[WC] TiVSi (P4/nmm), -2% uniaxial strain along [100]: calculated band gap Eg = 0.00 eV
[PET-MAD-S 1.6 (machine-learned potential)] Rb3AgI2 (Immm): ΔHf = -1.15 eV atom⁻¹
[WC] SrHOI (P63mc): harmonic mean of the directional hole effective masses = 0.786 m_e
[rMS-RPBEl] Cd2Be2SSe3 (P3m1): cell volume per atom = 22.4 Å3/atom
[DFT (PBEsol)] SrCaF4 (P4/mmm), 1 + 1 superlattice: mean phonon thermal conductivity κph at a temperature of 300 K = 4.682 W/mK, basal-plane (⊥ c) lattice thermal conductivity at room temperature = 5.121 W/mK, phonon thermal conductivity along the c-axis at room temperature = 3.804 W/mK, average lattice thermal conductivity of the isotopically pure crystal at room temperature = 4.689 W/mK; vs expt.: SrCaF4 (alloy, Fm-3m): thermal conductivity = 3.38 W/(m K) (295 K)
[DD-PBE0] cadmium silicon phosphide chalcopyrite: calculated band gap Eg = 1.90 eV; vs expt.: band gap = 2.2 eV (chalcopyrite, 298 K)
[r²SCAN+D3(BJ)-ATM] SrCaBi2O6 (R3), -2.25% biaxial strain in the (10-10) plane, other dimensions held: calculated band gap Eg = 2.60 eV
[PET-MAD-S 1.6 (machine-learned potential)] CdLa3O (Pm-3m), under uniaxial strain of +1% in the [110] direction (remark: without LO-TO splitting): highest optical phonon frequency at Γ = 321 1/cm
[PET-OMAD-S (machine-learned potential)] Cd2Pb2SeTe3 (R3m), on the lattice of Cd2Hg2SeTe3 (remark: without LO-TO splitting): highest optical phonon frequency at Γ = 201 1/cm
[PET-MAD-S 1.6 (machine-learned potential)] Cs4CdHgBr2 (Amm2): shear modulus (VRH average) = 5.00 GPa, Hill Young's modulus EH = 12.39 GPa, maximum phonon frequency at Γ (simulation cell) = 111.8 1/cm, alloy formation enthalpy from the Cmcm parent compounds Cs2HgBr and Cs2CdBr = -4.570 meV per atom, Voigt-Reuss-Hill Poisson ratio ν_VRH = 0.239, longitudinal wave velocity of the polycrystalline aggregate = 1.889 km s⁻¹
[DD-r²SCANH] In3VSe4 (I-43m): calculated smallest valence-to-conduction band gap at the same k-point = 2.013 eV
[DFT (PBEsol)] AcScTeO6 (P312), under uniaxial strain of +2% in the [0001] direction: strain energy per atom = 1.781 meV per atom, uniaxial tensile stress (negative in compression) = 2.179 GPa
[DFT (PBEsol)] TiGaAs (P4/nmm): lowest optical phonon frequency at Γ (imaginary shown as negative) = 82.53 1/cm, 300 K lattice-scattering resistivity in the basal plane = 31.40 μΩ-cm, c-axis ρe-ph at room temperature = 51.09 μΩ-cm, λep = 0.933, electron MFP at room temperature = 3.091 nm
[Hartree-Fock] Cd4HgSTe4 (R3m): cell volume per atom = 36.1 Å3/atom
[GFN1-xTB (tight binding)] TaPt8 (I4/mmm): cell volume per atom = 16.6 Å3/atom
[RS-DDH+SOC] AgTaCl6 (R-3): calculated smallest valence-to-conduction band gap at the same k-point = 4.071 eV
[MACE-MPA-0 (machine-learned potential)] CuHg2GaTeS3 (P1): cell volume per atom = 25.1 Å3/atom
[DFT (r2SCAN)] MoRh2 (Cmcm): mass density = 11.77 g/cm3, mean nearest-neighbour (NN) spacing = 2.673 angstrom, cell length a = 8.206 angstrom, unit-cell edge length b = 4.806 angstrom, c-axis lattice parameter = 4.319 angstrom, mean Rh-site bond distance (CN = 12) = 2.715 angstrom
[DFT (r2SCAN)] CaMg3Se4 (Cm): average high-frequency dielectric constant = 4.140, zero-frequency electronic refractive index (directional average) = 2.035
[r²SCAN+rVV10] 6H-cadmium iodide (P3m1): cell volume per atom = 35.9 Å3/atom; vs expt.: CdI2 (R-3m): volume = 35.47 Å³/atom (diffraction)
[DFT (PBEsol)] ScRhCuSi (F-43m) (remark: without LO-TO splitting): highest optical phonon frequency at Γ = 289 1/cm
[DFT (PBEsol)] zinc metatitanate (P-1): ΔHf = -2.35 eV atom⁻¹; vs expt.: ZnTiO3 (R-3): formation enthalpy = -309.1 kcal/mol (298 K)
[DFT (PBEsol)] BaPbTe2 (R-3m): harmonic mean of the directional hole effective masses = 0.347 m_e, shear modulus (VRH average) = 19.71 GPa, Hill Young's modulus EH = 50.39 GPa, elastic stiffness coefficient c11 = 62.10 GPa, elastic stiffness coefficient c12 = 18.46 GPa
[DFT (PBEsol)] ZnCrO3 (R-3): cell volume per atom = 9.7 Å3/atom
[DFT (r2SCAN)] silver zinc tin sulfide (Pc): calculated band gap Eg = 1.09 eV
[DFT (r2SCAN)] Co4Pt (Immm): near-Fermi-level density of states (DOS, window half-width ≈ 0.2 eV) = 0.781 states/eV per atom, spin polarization near the Fermi level = -67.04 %, highest spin magnetic moment among all atomic sites = 2.068 μ_B
[DFT (r2SCAN)] Zr3Cu4Si2 (P-62m): cell volume per atom = 15.4 Å3/atom; vs expt.: volume = 15.55 Å³/atom (diffraction)
[rVV10] strontium dithionate (R3) (remark: doubtful): harmonic mean of the directional hole effective masses = 1.877 m_e
[DFT (r2SCAN)] 1:2 ordered perovskite barium calcium tantalate: cell volume per atom = 14.7 Å3/atom
[HSE12s+SOC] Al5As3Se3 (Pmm2): harmonic mean of the directional hole effective masses = 0.902 m_e
[hybrid DFT (HSE06)] indium monoxide (I4/mmm), +2% (001) biaxial strain, out-of-plane dimension fixed: calculated band gap Eg = 1.25 eV
[hybrid DFT (HSE06)] TiPt6Pd (P4/mmm), +2% biaxial strain in the (001) plane, other dimensions held (remark: without LO-TO splitting): highest optical phonon frequency at Γ = 180 1/cm